Calculated properties

## Ba4AuZn3 (space group Pmm2)
DFT (r2SCAN) results
volume: 35 Å³/atom

## Cs2B12Cl12 (cesium dodecachloro-closo-dodecaborate) (space group R-3)
DFT (r2SCAN) results
volume: 24 Å³/atom

## GdScO3 (gadolinium scandium oxide) (space group R-3c)
DFT (r2SCAN) results
volume: 13 Å³/atom
lab value: GdScO3 (Pnma): volume 12.47 Å³/atom (diffraction)

## Sc3IrGa3Sn2 (space group P-62m)
DFT (r2SCAN) results
volume: 20 Å³/atom

## Ta7S12 (space group C2/m)
r²SCAN+rVV10 results
volume: 19 Å³/atom

## YInGa2 (space group P4/mmm)
DFT (r2SCAN) results
volume: 21 Å³/atom

## Tl2PaNp2Se6 (space group C2/m)
r²SCAN+rVV10 results
volume: 32 Å³/atom

## Zr4InAlC2 (space group P-6m2)
DFT (r2SCAN) results
volume: 18 Å³/atom

## HfCoIn (space group P-62m)
DFT (r2SCAN) results
volume: 17 Å³/atom

## Y3RhPt2Zn2In (space group Amm2)
DFT (r2SCAN) results
volume: 20 Å³/atom

## FrRbAu4P2 (space group I-4m2)
r²SCAN+rVV10 results
volume: 32 Å³/atom

## Ca12MgAg5 (space group Immm)
DFT (r2SCAN) results
volume: 32 Å³/atom

## Cr2NiRu (space group I4/mmm)
DFT (r2SCAN) results
volume: 12 Å³/atom

## NiIrIn2 (space group P4/mmm)
DFT (r2SCAN) results
volume: 16 Å³/atom

## Ba3FeSb2O9 (space group C2/m)
r²SCAN+U results
volume: 14 Å³/atom

## MgIr2Al (space group P4/mmm)
DFT (r2SCAN) results
volume: 14 Å³/atom

## CoAuSb2 (space group P-3m1)
DFT (r2SCAN) results
volume: 20 Å³/atom

## C16H13NO (space group P-1)
r²SCAN+rVV10 results
volume: 9 Å³/atom

## Ta2NbGe (space group Cmcm)
DFT (r2SCAN) results
volume: 17 Å³/atom

## ZrZnGa (space group P63/mmc)
DFT (r2SCAN) results
volume: 17 Å³/atom

## Ba6Sn2NS (space group Fm-3m)
r²SCAN+rVV10 results
volume: 38 Å³/atom

## Ag6Zn2Ga (space group C2/c)
DFT (r2SCAN) results
volume: 17 Å³/atom

## DyPtIn (space group P-62m)
DFT (r2SCAN) results
volume: 21 Å³/atom
lab value: volume 21.29 Å³/atom (diffraction)

## MgCrRh14 (space group P4/mmm)
DFT (r2SCAN) results
volume: 14 Å³/atom